According to PBEsol, tetragonal PbTiO3 (remark: doubtful) has a lattice constant c of 4.259 Å and a distance from oxygen to the closest atom in its first coordination shell of 1.763 Å. In the lab, it shows a = 3.904, c = 4.15 Å (tetragonal perovskite, 298 K).

According to PBEsol, tetragonal PtTe [P42/mmc, tetragonal] (remark: doubtful) has a lattice constant c of 6.756 Å and a volumetric mass density of 10.26 g/cm^3.

According to r²SCAN, KO3Br [R3m] (+2.4% biaxial strain in the (0001) plane) (remark: doubtful) has a lattice constant c of 7.958 Å. Experimentally, unstrained KO3Br (G0_7 type, R3m) has a = 6.02, c = 8.16 Å.

According to PBEsol, w-BN [P63mc, hexagonal] (under biaxial strain of +2% in the (10-10) plane) has a lattice constant c of 4.289 Å, a volumetric mass density of 3.379 g/cm^3, an average nearest-neighbor distance of 1.561 Å, a distance from boron to the closest atom in its first coordination shell of 1.561 Å, a maximum distance from B to its first-shell neighbors of 1.608 Å and a strain perpendicular to the (10-10) plane of -0.409 %. In experiments on unstrained BN (wurtzite (B4), P63mc), a = 2.55, c = 4.215 Å (X-ray powder diffraction). In experiments on unstrained BN (wurtzite, P63mc), the density is 3.52 g/cm³ (powder, X-ray density, X-ray diffraction).

According to rev-vdW-DF2, graphite (C) [P63/mmc] (-1.5% uniaxial strain along [11-20]) has a lattice constant c of 6.592 Å, a volumetric mass density of 2.322 g/cm^3, an average nearest-neighbor distance of 1.412 Å, a distance from carbon to the closest atom in its first coordination shell of 1.412 Å, a maximum distance from C to its first-shell neighbors of 1.426 Å and a mean strain normal to the load axis of 0.097 %. Measurements on unstrained C (graphite, P63/mmc) find a = 2.46, c = 6.73 Å. Measurements on unstrained C (hexagonal diamond (lonsdaleite, 2H), P63/mmc) find a density of 3.52 g/cm³ (theoretical density from lattice constants).

At the PBEsol level, α-AlH3 (under biaxial strain of +2% in the (10-10) plane) shows a lattice constant c of 11.98 Å, a volumetric mass density of 1.525 g/cm^3, an average nearest-neighbor distance of 1.728 Å, a distance from aluminum to the closest atom in its first coordination shell of 1.726 Å, a maximum distance from Al to its first-shell neighbors of 1.736 Å and a strain perpendicular to the (10-10) plane of -0.311 %. Experiment gives unstrained AlH3 (R-3c) a density of 1.48 g/cm³. Experiment gives unstrained AlH3 (α, R-3c) a = 4.449, c = 11.804 Å.

According to r²SCAN, tetragonal ordered Sn0.25Si0.75 [P-4m2, tetragonal] (uniaxially strained by -2.4% along [100]) has a lattice constant c of 5.801 Å, a volumetric mass density of 3.655 g/cm^3, an average nearest-neighbor distance of 2.421 Å, a distance from silicon to the closest atom in its first coordination shell of 2.372 Å, a maximum distance from Si to its first-shell neighbors of 2.559 Å and a mean strain normal to the load axis of 0.492 %.

At the r²SCAN level, rhombohedral MgSnO2 [R3m, rhombohedral] (remark: doubtful) shows a lattice constant c of 19.57 Å.

At the PBEsol level, tetragonal AlB3N4 [P-4m2, tetragonal] (under biaxial strain of -1.5% in the (100) plane) shows a lattice constant c of 7.660 Å, a volumetric mass density of 3.559 g/cm^3, an average nearest-neighbor distance of 1.605 Å, a distance from aluminum to the closest atom in its first coordination shell of 1.801 Å, a maximum distance from Al to its first-shell neighbors of 1.810 Å and a strain perpendicular to the (100) plane of 0.467 %.

At the PBEsol level, hexagonal Be [P63/mmc, hexagonal] (under biaxial strain of -0.75% in the (10-10) plane) shows a lattice constant c of 3.537 Å, a volumetric mass density of 1.937 g/cm^3, an average nearest-neighbor distance of 2.193 Å, a distance from beryllium to the closest atom in its first coordination shell of 2.193 Å, a maximum distance from Be to its first-shell neighbors of 2.251 Å and a strain perpendicular to the (10-10) plane of 0.149 %. As measured, unstrained Be (hcp, P63/mmc) has a = 2.286, c = 3.587 Å (single crystal, 293 K, 99.0% Be, X-ray diffraction). As measured, unstrained Be (α, P63/mmc) has a density of 1.85 g/cm³.

At the PBEsol level, hR3-CaSi2 (uniaxially strained by -1.2% along [1-100]) shows a lattice constant c of 15.69 Å, a volumetric mass density of 2.451 g/cm^3, an average nearest-neighbor distance of 2.611 Å, a distance from silicon to the closest atom in its first coordination shell of 2.391 Å, a maximum distance from Si to its first-shell neighbors of 2.400 Å and a mean strain normal to the load axis of 0.272 %. As measured, unstrained CaSi2 (3-layer polytype, R-3m) has a = 3.825, c = 15.882 Å (powder X-ray diffraction). As measured, unstrained CaSi2 (C12, R-3m) has a density of 2.5 g/cm³.